Calculated properties

zinc-blende GaAs (F-43m), -3% biaxial strain in the (001) plane, other dimensions held by GGA-PBE -> electron effective mass 0.03 mₑ [expt.: unstrained GaAs (zinc blende, F-43m): electron mass 0.067 m_e (literature value)]
monoclinic ZrGeSi4N8 (Pm), biaxially strained by -3.6% in the (001) plane by GFN1-xTB (tight binding) (remark: doubtful) -> electron effective mass 3.46 mₑ
monoclinic Nb2YLaO8 (C2), shear strain of +2.25% between the [001] and [010] directions by GGA-PBE (remark: doubtful) -> electron effective mass 1.47 mₑ
Sn2Zn3O5 (Imm2) by r²SCAN -> electron effective mass 0.47 mₑ
tetragonal Zn2Mg5O7 (I4/mmm) by GGA-PBEsol -> electron effective mass 0.29 mₑ
orthorhombic HgMgCa2N2I2 (Cmm2) by MS2 -> electron effective mass 0.39 mₑ
orthorhombic Hf3N2O3 (Cmcm), uniaxial strain ∥ [100]: -0.75% by GGA-PBEsol -> electron effective mass 0.86 mₑ
hexagonal carbon dioxide (P6_3/mmc) by GGA-PBE -> electron effective mass 0.76 mₑ
HfZr2TiO8 (Cm), at 8 GPa by GGA-PBE -> electron effective mass 0.91 mₑ
rhombohedral Cd4SrS5 (R-3m) by GGA-PBEsol -> electron effective mass 0.26 mₑ
AlGaB2N4 (Amm2), -1% uniaxial strain along [001] by r²SCAN -> electron effective mass 0.60 mₑ
Na3CuO3 (P42/mnm) by GGA-PBEsol (remark: doubtful) -> electron effective mass 2.83 mₑ
trigonal Mg6S5Se (P3m1) by GGA-PBE -> electron effective mass 0.25 mₑ
tetragonal BiMgCaF (P4/nmm) by DFT-LDA -> electron effective mass 0.24 mₑ
monoclinic In2CdSe2Te2 (C2), uniaxial strain ∥ [100]: +1.5% by DFT-LDA -> electron effective mass 0.08 mₑ
rhombohedral ordered Al0.5Ga1.5O3 (R3), biaxially strained by -1% in the (0001) plane by PBE+D3 -> electron effective mass 0.27 mₑ
tetragonal scandium niobate (P-4m2) by mBJ (remark: doubtful) -> electron effective mass 0.89 mₑ
titanium dioxide(B) (C2/m), uniaxial strain ∥ [010]: -1.5% by GGA-PBEsol -> electron effective mass 1.91 mₑ [expt.: unstrained TiO2 (anatase, I41/amd): electron mass 1 m_e (approximate)]
rhombohedral Sn3Zr3N8 (R-3m) by GGA-PBEsol -> electron effective mass 0.53 mₑ
beta-quartz silica by DFT-LDA -> electron effective mass 0.98 mₑ [expt.: SiO2 (amorphous): electron mass 0.5 m_e (film, tunnelling effective mass, thermally grown thin oxide, Fowler-Nordheim tunnelling)]
tetragonal AlIn2P3 (I-4m2) by GLLB-SC -> electron effective mass 0.14 mₑ
rhombohedral lithium bismuthate (R-3c) by revTPSS -> electron effective mass 0.49 mₑ
tetragonal ZnLaPO (P4/nmm), biaxially strained by -1% in the (100) plane by r²SCAN -> electron effective mass 0.26 mₑ
monoclinic ordered Ga0.25Al0.75N (Pm), uniaxial strain ∥ [100]: -1% by PBE+D3(BJ) -> electron effective mass 0.28 mₑ
triclinic potassium orthostannate (P-1) by GGA-PBEsol -> electron effective mass 0.45 mₑ
MgF2 (Pa-3), at 10 GPa by r²SCAN -> electron effective mass 0.52 mₑ
rhombohedral ordered RuGe0.125Si0.875 (R3) by GGA-PBEsol (remark: doubtful: the gap is so narrow that the bands may be inverted) -> electron effective mass 1.37 mₑ
tetragonal AgNa2KO2 (I4mm) by PBEsol+D4 -> electron effective mass 0.72 mₑ
alpha-sodium disulfide, biaxially strained by +1% in the (0001) plane by GLLB-SC -> electron effective mass 0.42 mₑ
rhombohedral IGZO (R3m), -1.5% strain along [0001], no Poisson relaxation by GGA-PBEsol -> electron effective mass 0.20 mₑ [expt.: unstrained InGaZnO4 (amorphous): electron mass 0.34 m_e]
SrHfO3 (Imma), -1.5% biaxial strain in the (001) plane by WC -> electron effective mass 0.56 mₑ
trigonal Zn5MgSe3Te3 (P3m1) by LAK (remark: doubtful: the differences between the cells may be largely numerical noise or rounding) -> electron effective mass 0.19 mₑ